DFT results

At the GFN1-xTB (tight binding) level, silicon carbide (SiC) [P3m1] shows an atomic volume of 11.8 Å^3/atom. In experiments on SiC (R3m), the volume is 10.33 Å³/atom (diffraction).
According to r2SCAN+rVV10, Ta2Re2SeTe7 [P3m1] (at 4.5 GPa) has a near-Fermi-level density of states (DOS, window half-width ≈ 0.4 eV) of 0.677 states/eV per atom.
At the PBE level, Al2InYO6 [R32] ((0001) in-plane biaxial strain of -3%) shows an E_strained − E_unstrained of 29.35 meV/atom and a mean in-plane stress (negative in compression) of -15.62 GPa.
At the PBEsol level, a two-dimensional crystal of Bi2MnTe4 (both in-plane lattice constants changed by +1.5%) shows an ionization energy of 4.83 eV.